Computed values

PBE predicts that Sn (space group Pm-3m) has an elastic tensor component C44 of 4.14 GPa.
SevenNet-l3i5 (machine-learned potential) predicts that AlBi2O6Sc (space group R3, rhombohedral) has an elastic tensor component C44 of 49.95 GPa, a Voigt-Reuss-Hill Poisson ratio ν_VRH of 0.340, a vL (polycrystal) of 5.319 km/s, a S-wave velocity of the polycrystalline material of 2.621 km/s and a Debye temperature derived from elastic moduli of 369.0 K.
PET-MAD-S 1.6 (machine-learned potential) predicts that CsF6HfRb (space group P3m1, trigonal) has an elastic tensor component C44 of 14.48 GPa, a Voigt-Reuss-Hill Poisson ratio ν_VRH of 0.292, a vL (polycrystal) of 2.958 km/s, a S-wave velocity of the polycrystalline material of 1.604 km/s and a Debye temperature derived from elastic moduli of 202.3 K.
PBE predicts that ordered Cd0.5Zn0.5O (space group P3m1, trigonal) has an elastic tensor component C44 of 19.96 GPa, a Voigt-Reuss-Hill Poisson ratio ν_VRH of 0.386, a vL (polycrystal) of 4.781 km/s, a S-wave velocity of the polycrystalline material of 2.059 km/s and a Debye temperature derived from elastic moduli of 282.8 K.
PET-OMAD-S (machine-learned potential) gives Li2MgSb (space group P4/mmm) an elastic tensor component C44 of 21.66 GPa, a Voigt-Reuss-Hill Poisson ratio ν_VRH of 0.163, a vL (polycrystal) of 4.600 km/s, a S-wave velocity of the polycrystalline material of 2.918 km/s and a Debye temperature derived from elastic moduli of 356.3 K.
Measurements on Fe (Im-3m) find a Poisson's ratio of 0.292 (298 K), a longitudinal speed of sound of 5900 m/s (298 K), a transverse speed of sound of 3.23 km/s (polycrystal, 293 K) and a Debye temperature of 467 K (bulk Fe, approximate value). PBEsol predicts that iron (space group Fm-3m, cubic) (remark: doubtful) has an elastic tensor component C44 of 269.8 GPa, a Voigt-Reuss-Hill Poisson ratio ν_VRH of 0.250, a vL (polycrystal) of 7.813 km/s, a S-wave velocity of the polycrystalline material of 4.510 km/s and a Debye temperature derived from elastic moduli of 695.3 K.
Stillinger-Weber (force field) predicts that Cd5S3Se3Zn (space group P3m1, trigonal) has an elastic tensor component C44 of 31.91 GPa, a Voigt-Reuss-Hill Poisson ratio ν_VRH of 0.265, a vL (polycrystal) of 4.577 km/s, a S-wave velocity of the polycrystalline material of 2.587 km/s and a Debye temperature derived from elastic moduli of 292.2 K.
PET-MAD-S 1.6 (machine-learned potential) predicts that BCT-zinc oxide has an elastic tensor component C44 of 32.94 GPa.
In the lab, InN (P63mc) shows a Vickers hardness of 11.2 GPa and a Debye temperature of 660 K (298 K). In the lab, InN (P63mc) shows a C44 of 55 GPa (film, grazing-incidence inelastic x-ray scattering). PET-MAD-S 1.6 (machine-learned potential) gives wurtzite InN (space group P63mc) an elastic tensor component C44 of 48.64 GPa, a Voigt-Reuss-Hill Poisson ratio ν_VRH of 0.327, an empirically estimated Vickers hardness of 8.231 GPa, a vL (polycrystal) of 5.550 km/s, a S-wave velocity of the polycrystalline material of 2.815 km/s and a Debye temperature derived from elastic moduli of 376.4 K.
In the lab, Pd (Fm-3m) shows a C44 of 70.8 GPa (fcc, single crystal), a Poisson's ratio of 0.394 (fcc), a longitudinal speed of sound of 4372 m/s (polycrystal, 293 K), a transverse speed of sound of 1900 m/s (fcc) and a Debye temperature of 274 K (bulk value). PBE predicts that palladium has an elastic tensor component C44 of 67.68 GPa, a Voigt-Reuss-Hill Poisson ratio ν_VRH of 0.376, a vL (polycrystal) of 4.473 km/s, a S-wave velocity of the polycrystalline material of 1.995 km/s and a Debye temperature derived from elastic moduli of 268.9 K.
SevenNet-0 (machine-learned potential) predicts that Ca2LaPSi (space group P4mm, tetragonal) has an elastic tensor component C44 of 3.61 GPa, a Voigt-Reuss-Hill Poisson ratio ν_VRH of 0.395, a vL (polycrystal) of 4.020 km/s, a S-wave velocity of the polycrystalline material of 1.673 km/s and a Debye temperature derived from elastic moduli of 176.2 K.
MACE-MPA-0 (machine-learned potential) gives Ga2ScAlO6 (space group R3) an elastic tensor component C44 of 75.03 GPa, a Voigt-Reuss-Hill Poisson ratio ν_VRH of 0.301, a vL (polycrystal) of 7.683 km/s, a S-wave velocity of the polycrystalline material of 4.096 km/s and a Debye temperature derived from elastic moduli of 629.9 K.
MACE-MPA-0 (machine-learned potential) predicts that Ti2HfCN2 (space group P3m1) has an elastic tensor component C44 of 185.3 GPa, a Voigt-Reuss-Hill Poisson ratio ν_VRH of 0.238, a vL (polycrystal) of 7.846 km/s, a S-wave velocity of the polycrystalline material of 4.603 km/s and a Debye temperature derived from elastic moduli of 692.5 K.
PET-OMat-S (machine-learned potential) gives Al2CoTi (space group P4/mmm, tetragonal) an elastic tensor component C44 of 101.2 GPa and a Voigt-Reuss-Hill Poisson ratio ν_VRH of 0.288.
Experiment gives W (Im-3m) a C44 of 160.7 GPa (single crystal, 298 K), a Poisson's ratio of 0.28 (polycrystal, 295 K), a longitudinal speed of sound of 5.18 km/s (ultrasonic), a transverse speed of sound of 2890 m/s (298 K, annealed) and a Debye temperature of 400 K (calorimetric, low-temperature limit). PBEsol predicts that tungsten has an elastic tensor component C44 of 151.0 GPa, a Voigt-Reuss-Hill Poisson ratio ν_VRH of 0.293, a vL (polycrystal) of 5.243 km/s, a S-wave velocity of the polycrystalline material of 2.838 km/s and a Debye temperature derived from elastic moduli of 376.9 K.
MACE-MPA-0 (machine-learned potential) gives Ba3Fe2O5Se (space group P4/mmm, tetragonal) an elastic tensor component C44 of 23.86 GPa, a Voigt-Reuss-Hill Poisson ratio ν_VRH of 0.314, a vL (polycrystal) of 4.733 km/s, a S-wave velocity of the polycrystalline material of 2.463 km/s and a Debye temperature derived from elastic moduli of 314.7 K.